{"formula": "vanadium beryllium germanide V2Be3Ge", "sg": "P63/mmc, #194", "case": "NSP calculation", "xc": "r2SCAN", "incompressibility [GPa]": 176}
{"formula": "BaCa(CO3)2", "sg": "P321", "xc": "PBE0", "volume per atom [Å³/atom]": 13.5, "measured": "volume = 13.41 Å³/atom (diffraction)"}
{"formula": "intermetallic ScNi2Be3", "sg": "P6/mmm, #191", "xc": "r2SCAN", "G-modulus [GPa]": 72, "tensile modulus [GPa]": 185}
{"formula": "MnFeSi2", "sg": "P21", "xc": "r2SCAN", "volume per atom [Å³/atom]": 11.3}